DFT results

tetragonal Ba2ZrPbO6 (space group P4/mmm, tetragonal), +3% uniaxial strain along [001]
functional: LDA (VWN)
calculated lowest direct band-gap energy E_dir: 0.521 eV

rhombohedral TlAsF6 (space group R-3, rhombohedral)
functional: PBE
calculated lowest direct band-gap energy E_dir: 5.046 eV

cubic WO3 (space group Pm-3m, cubic), +3% biaxial strain in the (001) plane
functional: GW (G₀W₀@PBEsol)
calculated lowest direct band-gap energy E_dir: 1.803 eV
measured: unstrained WO3 (P21/c): smallest direct gap 3.5 eV (direct optical gap, photoelectrochemical)

hexagonal BN (space group P-6m2, hexagonal)
functional: GW (G₀W₀@PBE)
calculated lowest direct band-gap energy E_dir: 6.119 eV
measured: BN (hexagonal (layered), P63/mmc): smallest direct gap 6.42 eV (film, 300 K, photocurrent excitation spectroscopy)

trigonal ScSnGeSbSe5 (space group P3m1, trigonal), +1% biaxial strain in the (0001) plane
functional: r²SCAN0
calculated lowest direct band-gap energy E_dir: 1.666 eV

trigonal SnPtS2Se2 (space group P3m1, trigonal)
functional: HSE06@PBE
calculated lowest direct band-gap energy E_dir: 1.569 eV

LaBiIn2O6 (space group P-3m1), -2.4% biaxial strain in the (0001) plane
functional: PBEsol0
calculated lowest direct band-gap energy E_dir: 4.235 eV

InGa3Al4N8 (space group Pm)
functional: HSE06@PBE
calculated lowest direct band-gap energy E_dir: 3.448 eV

AlB2N3 (space group C2/m), at 0.5 GPa
functional: LDA
calculated lowest direct band-gap energy E_dir: 2.849 eV

cubic SrV2O6 (space group Fm-3m, cubic), on the lattice of CaV2O6
functional: HSEsol
calculated lowest direct band-gap energy E_dir: 0.837 eV

rock-salt NaBr (space group Fm-3m, cubic), at 4 GPa
functional: HSE06
calculated lowest direct band-gap energy E_dir: 5.769 eV
measured: NaBr (NaCl structure, Fm-3m) at ambient pressure: band gap 7.5 eV (approximate value)

hexagonal PbZnS2 (space group P-6m2, hexagonal), at 0.5 GPa
functional: PBE0@PBE
calculated lowest direct band-gap energy E_dir: 2.448 eV